We ran DFT-PBEsol on Na2AgIn3S6 (C2/m) and found that its calculated E_gap is 0.80 eV.
When a sheet of ScGeBiTe4 (R3m) (1 layer) is calculated with DFT (LDA), the directional harmonic mean hole mass ⟨1/mh*⟩⁻¹ is 0.364 m_e.
When the (11-20) surface of hexagonal FeTe (P63/mmc) (4.0 Å film) is calculated with DFT-PBEsol, the E_surf is 0.65 J/m^2.
We ran DFT-PBEsol on the RhAl₃ (111) surface (Pm3̄m, No. 221) (13.3 Å thick film) and found that its mean nearest-neighbour (NN) spacing is 2.625 Å, its slab thickness d between the centres of the outermost atoms is 11.36 Å and its minimum interatomic distance is 2.580 Å.
When the TiVMnFe (110) surface (P4mm, No. 99) (8.1 Å thick film) is calculated with DFT-PBE (remark: doubtful), the electron work function is 4.53 eV.
When the TiNbSi₄ (010) surface (Amm2, No. 38) (5.3 Å thick film) is calculated with DFT-PBE, the electron work function is 4.65 eV.
When PtS (P42/mmc) is calculated with vdW-DF2, the elastic stiffness c44 is 25.24 GPa, the Poisson's ratio (Hill) is 0.370, the longitudinal wave speed cL in a polycrystal is 4.023 km/s, the vt (polycrystal) is 1.827 km/s and the Debye temperature from elastic wave velocities is 222.4 K.
We ran PET-OMat-S (machine-learned potential) on the titanium digermanide (010) surface (Immm, No. 71) (7.0 Å thick film) and found that its E_surf is 1.39 J/m^2.
We ran DFT-PBEsol on the neutral silicon vacancy (site 5 of 6) in Ge₄Si₃ (Cm, No. 8) (Ge-rich limit, 42-atom supercell) and found that its defect formation energy is 2.49 eV.
When the CuAu-type NiPt (110) surface (9.5 Å thick film) is calculated with DFT-PBEsol, the magnetic moment per atom is 0.52 μB per atom.
When PbSbS2Br (C2/m) is calculated with PBE0@PBE, the calculated E_gap is 2.48 eV.
We ran DFT-PBE on a phosphorus dopant on a germanium site (next to 4 Ge) in ordered Ge₀.₄Si₀.₆ (C2/m, No. 12) (1-in-12 replacement) and found that its lattice constant a is 6.842 Å, its cell parameter along the b axis is 3.939 Å, its c lattice constant is 16.20 Å, its ⟨d⟩ from the doped site to its 4 NNs is 2.417 Å and its change in cell volume per atom is -0.634 %.
We ran rSCAN on ordered Sn₀.₅Ge₀.₅ (F4̄3m, No. 216) (remark: doubtful) and found that its density of states N(E) averaged over approximately EF ± 0.4 eV is 0.037 states/eV per atom.
We ran DFT-PBEsol on α-ThSi2-type strontium disilicide and found that its volume is 22.0 Å³ per atom. As measured, it has a volume of 22.63 Å³/atom (diffraction).
We ran MACE-MPA-0 (machine-learned potential) on a neutral C vacancy (next to 3 C) in SiC (Cm) (30-atom cell, Si-rich) and found that its defect formation energy is 1.30 eV.
We ran DFT-PBEsol on the VNbSe₄ (100) surface (Cmmm, No. 65) (13.0 Å thick film) (remark: doubtful) and found that its magnetic moment per atom is 0.12 μB per atom.
We ran DFT-PBE on a phosphorus dopant on an oxygen site in infinite-layer SrFeO₂ (P4/mmm, No. 123) (doped with 25% phosphorus) and found that its c lattice constant is 4.342 Å, its ⟨d⟩ from the doped site to its 2 NNs is 2.250 Å and its change in cell volume per atom is 27.32 %.
When La3Al11 (C2/m) is calculated with DFT-r2SCAN, the density of states N(E) averaged over approximately EF ± 0.4 eV is 0.341 states/eV per atom.
We ran DFT-PBEsol on the (110) surface of Ta (Im-3m) (20.9 Å film) and found that its E_surf is 2.62 J/m^2. Measurements on Ta (bcc, Im-3m) find a mean surface energy of 2.9 J/m² (value for 0 K).
We ran DFT-r2SCAN on a sulfur dopant on a phosphorus site (site 2 of 3) in ordered NbAs₀.₂₅P₀.₇₅ (Cc, No. 9) (1-in-12 replacement) (remark: doubtful: it includes the strain energy of another functional's geometry) and found that its substitutional energy is -0.32 eV.
When the titanium monosilicide (100) surface (Cmmm, No. 65) (5.4 Å thick film) is calculated with DFT-PBEsol, the E_surf is 1.82 J/m^2.
We ran rev-vdW-DF2 on a sheet of α-TiCl3 (R-3) (1 layer) and found that its electron work function is 5.37 eV.
We ran DFT-PBE on the (001) surface of HoN (Fm-3m) (4.8 Å film) (remark: doubtful: it includes the strain energy of another functional's geometry) and found that its E_surf is 0.62 J/m^2.
We ran DFT-r2SCAN on YB₂C₂ (P4/mbm, No. 127) and found that its volume is 10.2 Å³ per atom.
We ran DFT-PBE on the ordered AlAs₀.₅Sb₀.₅ (112̄0) surface (R3m, No. 160) (10.6 Å thick film) and found that its mean nearest-neighbour (NN) spacing is 2.522 Å, its slab thickness d between the centres of the outermost atoms is 9.313 Å and its minimum interatomic distance is 2.446 Å.
We ran DFT-r2SCAN on the CaPtGa (010) surface (Pnma, No. 62) (4.4 Å thick film) and found that its E_surf is 0.96 J/m^2.
When the ordered Ga₀.₂Al₀.₈As (010) surface (Cm, No. 8) (4.0 Å thick film) is calculated with DFT-PBEsol, the E_vac − E_CBM is 3.80 eV.
When GeBi₂Te₄ (R3m, No. 160) is calculated with MACE-MPA-0 (machine-learned potential) (remark: doubtful: it includes the strain energy of another functional's geometry), the formation enthalpy is -0.22 eV atom⁻¹. When GeBi2Te4 (R-3m) is measured, the formation enthalpy is -149.8 kJ/mol (powder, 298 K, EMF of concentration cells).
We ran DFT-r2SCAN on the Cd₃SSe₂ (100) surface (Imm2, No. 44) (4.3 Å thick film) and found that its E_vac − E_VBM is 6.07 eV.
We ran HSE03 on CdI2-type tin diselenide and found that its calculated smallest valence-to-conduction band gap at the same k-point is 1.362 eV. Experiment gives it a smallest direct gap of 1.97 eV (CdI2 type, single crystal, 77 K, allowed direct transitions, optical absorption edge).
We ran DFT-PBE on the anti-rutile dititanium nitride (001) surface (4.5 Å thick film) and found that its electron work function is 3.46 eV.
When the (0001) surface of dhcp Al (P63/mmc) (11.8 Å film) is calculated with EAM (force field), the E_surf is 0.86 J/m^2. In the lab, Al (fcc, Fm-3m) shows a mean surface energy of 1.14 J/m².